Formula	Symmetry	Case	Functional	Remark	Result	measured
Ga2AlAs3	Cm	-	MACE-MPA-0 (machine-learned potential)	-	formation energy -0.40 eV per atom	-
YNi4Al8	I4/mmm	-	DFT (LDA)	-	density of states within about 0.4 eV of the Fermi level 0.365 states/eV per atom	-
WC-type NbN	-	-	DFT (LDA)	-	lattice constant a 2.919 Å; lattice constant c 2.840 Å; density 8.471 g/cm³; mean distance to the nearest neighbour 2.204 Å; shortest distance from Nb to its first shell of neighbours 2.204 Å; longest distance from Nb to its first shell of neighbours 2.204 Å	a = 2.95, c = 2.772 Å (WC type, N-deficient, NbN0.80-NbN0.90); NbN (NaCl type, Fm-3m): density = 8.4 g/cm³
CuCdO2	P4/nmm	-	revPBE	-	density of states within about 0.4 eV of the Fermi level 0.420 states/eV per atom	-
PbPSe3	-	two-dimensional (2D) nanosheet, constrained to the PbPTe3 lattice	DFT (r2SCAN)	doubtful	ionization energy 5.97 eV	-
IrCoSi2	P21	biaxially strained by +1% in the (001) plane	DFT (PBEsol)	-	volume 12.1 Å³ per atom	-
Hf2CS2	I4/mmm	-	r2SCAN+D3(BJ)	-	lattice constant a 4.323 Å; lattice constant c 10.86 Å; density 7.086 g/cm³; mean distance to the nearest neighbour 2.365 Å	-
c-BN	-	-	PBE+D3	-	mean electronic relative permittivity 4.598; long-wavelength refractive index (mean over directions) 2.144; birefringence (extraordinary less ordinary index) 0.000	electronic permittivity = 4.5, refractive index = 2.117 (cubic (zincblende), at 589 nm, 300 K); BN (hexagonal layered (hBN), P63/mmc): size of the birefringence = 0.9 (single crystal, at 250 nm, optically negative, imaging spectroscopic ellipsometry)
HfRu2N3	P-3m1	-	PET-MAD-S 1.6 (machine-learned potential)	-	shear modulus (Hill average) 133.7 GPa; Young's modulus (Hill average) 347.3 GPa; elastic constant C11 509.4 GPa; elastic constant C12 296.8 GPa; elastic constant C13 140.0 GPa; elastic constant C33 454.0 GPa	-
Ge2Si3	C2/m	(001) in-plane biaxial strain of +2%, no out-of-plane cell relaxation	DFT (r2SCAN)	-	hole mass (harmonic mean over directions) 0.177 m_e; mean in-plane stress, positive in tension 3.952 GPa	-
Ti3TaAl8	Imm2	-	DFT (PBEsol)	-	lattice constant a 3.929 Å; lattice constant b 3.942 Å; lattice constant c 24.19 Å; density 4.789 g/cm³; mean distance to the nearest neighbour 2.713 Å; shortest distance from Ta to its first shell of neighbours 2.741 Å	-
PtIrAgCu	P3m1	-	DFT (PBE)	-	resistivity times mean free path, ρλ (mean over directions) 8.152 10⁻¹⁶ Ω m²; resistivity times mean free path, ρλ (in the basal plane) 6.901 10⁻¹⁶ Ω m²; resistivity times mean free path, ρλ (along c) 12.79 10⁻¹⁶ Ω m²	-
NbWMo	P3m1	(0001) in-plane biaxial strain of -3%, no out-of-plane cell relaxation	DFT (PBEsol)	-	calculated band gap 0.00 eV	-
EuAl2Si2	P-3m1	+1.5% uniaxial strain along [0001]	DFT (r2SCAN)	doubtful	density of states within about 0.2 eV of the Fermi level 0.509 states/eV per atom; spin polarisation near the Fermi level 78.21 %	-
rutile GeO2	P42/mnm	2.5 GPa	DFT (PBEsol)	-	change in volume -1.070 %	-
Sn3Si7	R3m	+1% [11-20] uniaxial strain	PET-OMAD-S (machine-learned potential)	-	volume 24.1 Å³ per atom	-